Calculated properties

We ran MACE-MPA-0+D3(BJ) (machine-learned potential) on tetragonal BiOCl (P4/nmm) (+1% uniaxial strain along [001]) and found that its volume is 19 Å³ per atom. Experiment gives unstrained BiOCl (P4/nmm) a volume of 18.52 Å³/atom (diffraction).
We ran DFT (PBEsol) on Ga2AlP3 (Imm2) and found that its volume is 20 Å³ per atom.
When tetragonal lithium palladium iodide (Li2PdI6) (I4/mmm) (under 1 GPa) is calculated with DFT (PBE), the volume is 35 Å³ per atom.
When monoclinic hafnium zirconium titanium silicide (HfZrTi2Si4) (Pm) (+0.75% (010) biaxial strain) is calculated with SevenNet-l3i5 (machine-learned potential), the volume is 17 Å³ per atom.
When tetragonal Li4NH (I41/a) (+1% (100) biaxial strain) is calculated with MACE-MPA-0 (machine-learned potential), the volume is 10 Å³ per atom. Measurements on unstrained Li4NH (I41/a) find a volume of 9.79 Å³/atom (293 K, diffraction).
When orthorhombic platinum palladium nickel silicide (PtPd3Ni2Si3) (Amm2) (ε_[100] = +2%, uniaxial) is calculated with DFT (PBEsol), the volume is 13 Å³ per atom.
We ran r2SCAN meta-GGA on trigonal PbSiGe2 (P3m1) (ε_[0001] = -1.5%, uniaxial) and found that its volume is 26 Å³ per atom.
When δ2-MoN (-0.75% (11-20) biaxial strain) is calculated with CHGNet 0.3.0 (machine-learned potential), the volume is 10 Å³ per atom. Experiment gives unstrained MoN (P63mc) a volume of 10.01 Å³/atom (diffraction).
We ran PET-OMat-S (machine-learned potential) on orthorhombic strontium aluminum hafnium oxide (SrAl2HfO6) (Imm2) (+1% (100) biaxial strain) and found that its volume is 11 Å³ per atom.
We ran PW91 on trigonal tin lead silicide (SnPb5Si2) (P3m1) and found that its volume is 36 Å³ per atom.
We ran GFN1-xTB (tight binding) on orthorhombic Pb3CdSeTe3 (Pmmm) (ε_[010] = -2.4%, uniaxial) and found that its volume is 28 Å³ per atom.
We ran PBE+D3(BJ) on wurtzite AlN (P63mc) and found that its volume is 10 Å³ per atom. Experimentally, it has a volume of 10.43 Å³/atom (diffraction).
We ran PET-MAD-S 1.6 (machine-learned potential) on orthorhombic tantalum niobium phosphide (TaNbP2) (Imm2) and found that its volume is 16 Å³ per atom.
When rhombohedral magnesium cadmium sulfide (MgCdS2) (R3m) (+3% (10-10) biaxial strain) is calculated with DFT (PBE), the volume is 26 Å³ per atom.
When rhombohedral nickel zinc titanium oxide (NiZnTi2O6) (R3) (ε_[1-100] = -3%, uniaxial) is calculated with DFT (PBEsol), the volume is 10 Å³ per atom.
We ran PET-MAD-S 1.6 (machine-learned potential) on TaNb3N4 (Pmm2) and found that its volume is 11 Å³ per atom.